Calculations on In2AlN3 (P-3m1) (at 8 GPa) with PBE yield an electron band mass of 0.15 m_e. Calculations on Na4AlVO6 (F222) with PBE yield a unit-cell edge length a of 6.383 Å, a b-axis length of 8.828 Å, a lattice parameter c of 18.07 Å, a density of 3.469 g/cc and an average nearest-neighbor distance of 2.022 Å. With PBEsol, we obtain for HfTi2Nb2N5 (R-3m) (+2.4% uniaxial strain along [11-20]) a density of electronic states g(E) within roughly 0.2 eV on either side of the Fermi level of 0.374 states/eV per atom, a strain energy per atom of 7.057 meV/atom and a uniaxial stress σ (positive in tension) of 8.640 GPa. With PBEsol, we obtain for GeSi2C2Sn (P3m1) (+1.5% biaxial strain in the (0001) plane) a unit-cell edge length a of 3.545 Å, a lattice parameter c of 17.51 Å, a density of 4.734 g/cc, an average nearest-neighbor distance of 2.099 Å, a shortest C–neighbor distance in the first coordination shell of 1.889 Å and a maximum first-shell bond length around carbon of 2.205 Å. Experiment gives Au (Fm-3m) a bulk modulus of 173.2 GPa (fcc, 293 K). Calculations on Au with r2SCAN yield an incompressibility of 156 GPa. With LDA, we obtain for ZnBi (Pbca) a density of electronic states g(E) within roughly 0.4 eV on either side of the Fermi level of 0.120 states/eV per atom. With GFN1-xTB (tight binding), we obtain for InGaAl2P4 (R3m) a cell volume per atom of 22.7 A^3/atom. When unstrained KCoO2 (P4/nmm) is measured, the volume is 14.36 Å³/atom (diffraction). Calculations on KCoO2 (I-4) (+1.5% biaxial strain in the (001) plane) with PBE yield a cell volume per atom of 15.2 A^3/atom. Calculations on cubic CsPbF3 with PBEsol yield a heat of formation of -2.48 eV/atom. Calculations on BaCdPF (P4/nmm) (+4.5% biaxial strain in the (001) plane) with LDA (remark: doubtful) yield a ⟨ε_∞⟩ of 8.109 and a static refractive index n(0) averaged over directions of 2.848. Calculations on MgAgSb (F-43m) (+2.4% biaxial strain in the (001) plane) with PBE yield a density of electronic states g(E) within roughly 0.2 eV on either side of the Fermi level of 0.165 states/eV per atom and an average electron speed at the Fermi level of 6.868 10⁵ m/s. With r2SCAN, we obtain for BaSrZr2O6 (I-42m) a unit-cell edge length a of 5.850 Å, a lattice parameter c of 8.408 Å, a density of 5.810 g/cc and an average nearest-neighbor distance of 2.223 Å. Calculations on CsCl-type LaAg (Pm-3m) with PET-OMat-S (machine-learned potential) (remark: without LO-TO splitting) yield a highest Γ-point phonon frequency of 95 cm-1. Calculations on NbTiSiGe (Pmmm) (at 2.5 GPa) with PBE yield a cell volume per atom of 15.7 A^3/atom. Calculations on Ag4FCl3 (P4/mmm) (+1% biaxial strain in the (110) plane) with SevenNet-0 (machine-learned potential) yield a strain energy per atom of 0.203 meV/atom and a mean in-plane stress (negative in compression) of 0.147 GPa. Calculations on LiCu (R-3m) with PBEsol yield a cell volume per atom of 12.3 A^3/atom. With PET-OMat-S (machine-learned potential), we obtain for Zr2NbRu3Si3 (Amm2) a cell volume per atom of 15.7 A^3/atom. Calculations on Ba2SnPbO6 (P4/mmm) with PBE+D3 yield a cell volume per atom of 15.5 A^3/atom. With PET-MAD-S 1.6 (machine-learned potential), we obtain for PbGe4S5 (I4/mmm) a cell volume per atom of 22.2 A^3/atom. With PBE, we obtain for Co2Ni2VSi3 (Pm) a density of 6.564 g/cc, an average nearest-neighbor distance of 2.294 Å, a unit-cell edge length a of 4.897 Å, a b-axis length of 3.874 Å, a lattice parameter c of 4.952 Å and a conventional-cell β of 94.03 °. Calculations on CoPt3GeSi3 (Pm) (+1% biaxial strain in the (010) plane) with PBE yield a maximum first-shell bond length around germanium of 2.774 Å and an ε_zz (z normal to the (010) plane) of -1.146 %. When unstrained ZrSe2 (1T, P-3m1) is measured, the band gap is 1.2 eV. With PBE+D3(BJ), we obtain for ZrSe2 (P-3m1) (-3% uniaxial strain along [11-20]) a calculated band gap of 0.00 eV. Calculations on PdAu2Ag2Sb (P-4m2) (+3% shear strain between [110] and [001]) with LDA yield an average nearest-neighbor distance of 2.686 Å, a shortest Pd–neighbor distance in the first coordination shell of 2.664 Å and a maximum first-shell bond length around palladium of 2.966 Å. Calculations on Li2TaNbO6 (R-3) (-3.6% uniaxial strain along [0001], other dimensions held) with PBEsol yield an average nearest-neighbor distance of 1.953 Å, a shortest Ta–neighbor distance in the first coordination shell of 1.968 Å and a maximum first-shell bond length around tantalum of 1.968 Å.